stannite-type copper manganese tin sulfide by RPBE -> density of states within about 0.4 eV of the Fermi level 0.152 states/eV per atom, spin polarisation near the Fermi level 12.11 %, largest spin moment on one atom 4.051 μB [measured: ordered moment 4.28 μB (single crystal, for Mn, 2 K, single-crystal neutron diffraction)]
NiPd [P4/mmm], 3/3 superlattice by revPBE -> density of states within about 0.4 eV of the Fermi level 1.447 states/eV per atom, spin polarisation near the Fermi level -50.18 %, largest spin moment on one atom 0.720 μB
PrTaTe [P4/nmm] by PBE -> density of states within about 0.4 eV of the Fermi level 3.134 states/eV per atom, spin polarisation near the Fermi level 70.13 %, largest spin moment on one atom 2.056 μB
tantalum diphosphide [I4/mmm] by PBE -> density of states within about 0.4 eV of the Fermi level 0.389 states/eV per atom
RuPd [R-3m], 2/2 superlattice by PBE -> density of states within about 0.4 eV of the Fermi level 1.090 states/eV per atom, Drude plasma energy (mean over directions) 6.741 eV, Drude plasma energy (in the basal plane) 7.522 eV, Drude plasma energy (along c) 4.812 eV, resistivity times mean free path, ρλ (mean over directions) 6.017 10⁻¹⁶ Ω m², resistivity times mean free path, ρλ (in the basal plane) 4.761 10⁻¹⁶ Ω m²
Mg2LiAu [Fm-3m], 1/1 superlattice by MS2 -> density of states within about 0.4 eV of the Fermi level 0.322 states/eV per atom
PtPdSi2 [P21/m] by LDA (VWN) -> density of states within about 0.4 eV of the Fermi level 0.262 states/eV per atom
PdCoSi2 [Pmmn] by PBEsol -> density of states within about 0.4 eV of the Fermi level 0.401 states/eV per atom, spin polarisation near the Fermi level -25.83 %, largest spin moment on one atom 0.374 μB